DFT results

crystal & space group & system & observed & functional & remark & result \\
\hline
3R-silver indium oxide & - & uniaxial [11-20] strain of +2% & AgInO2 (R-3m): optical gap = 2.1 eV (from a Tauc plot, at an unstated temperature, by diffuse reflectance, on a powder) & hybrid DFT (HSE06) & - & calculated band gap 1.63 eV \\
Sc2Pd2LiAu & Amm2 & - & - & PET-MAD-S 1.6 (machine-learned potential) & - & bulk modulus 92 GPa \\
orthorhombic HfGaSi & Imma & - & - & DFT (PBEsol) & - & longitudinal speed of sound in a polycrystal 4.198 km/s; transverse speed of sound in a polycrystal 1.851 km/s; elastic Debye temperature 247.6 K \\
Cs2ZrCl6 & P-3m1 & +1.5% uniaxial strain along [1-100], other dimensions held & Cs2ZrCl6 (Fm-3m): optical gap = 4.77 eV (nanostructure, UV-visible absorption onset) & HSE12+SOC & - & calculated band gap 5.48 eV \\
triclinic AlGa3PAs2Sb & P1 & - & - & hybrid DFT (HSE06) & - & volume 23.7 Å³/atom \\
tetragonal Pb3W2N6 & I4/mmm & - & - & SevenNet-l3i5 (machine-learned potential) & - & elastic constant C44 16.01 GPa; Poisson's ratio (Hill average) 0.387; longitudinal speed of sound in a polycrystal 3.789 km/s; transverse speed of sound in a polycrystal 1.627 km/s; elastic Debye temperature 218.4 K \\
tetragonal Al2Sc2Zr & I4/mmm & - & - & DFT (PBEsol) & - & elastic constant C33 113.5 GPa; elastic constant C44 65.00 GPa; Drude plasma energy (mean over directions) 4.720 eV; Drude plasma energy (in the basal plane) 5.352 eV; Drude plasma energy (along c) 3.090 eV; resistivity times mean free path, ρλ (mean over directions) 10.05 10⁻¹⁶ Ω m² \\
tetragonal YZn2Ge & P4/mmm & biaxial ε∥ = +2.4%, (001) plane & - & hybrid DFT (HSE06) & - & lowest optical phonon at the zone centre (negative if imaginary) 49.29 cm⁻¹ \\
tetragonal Cu2AlBS4 & I-4 & +1.6% biaxial strain parallel to (001), zero out-of-plane strain & - & hybrid DFT (HSE06) & without LO-TO splitting & highest zone-center phonon frequency 617 cm-1 \\
tetragonal HfPd2Cu & I4/mmm & - & - & DFT (PBEsol) & - & elastic constant C13 149.6 GPa; elastic constant C33 277.6 GPa; elastic constant C44 89.22 GPa; Drude plasma energy (mean over directions) 4.676 eV; Drude plasma energy (in the basal plane) 4.476 eV; Drude plasma energy (along c) 5.051 eV \\
triclinic SiGe3N4O2 & P1 & - & - & BLYP & - & mean electronic relative permittivity 3.725; long-wavelength refractive index (mean over directions) 1.930 \\
GaAuBi2 & R3m & - & - & DFT (r2SCAN) & - & formation energy 0.13 eV/atom \\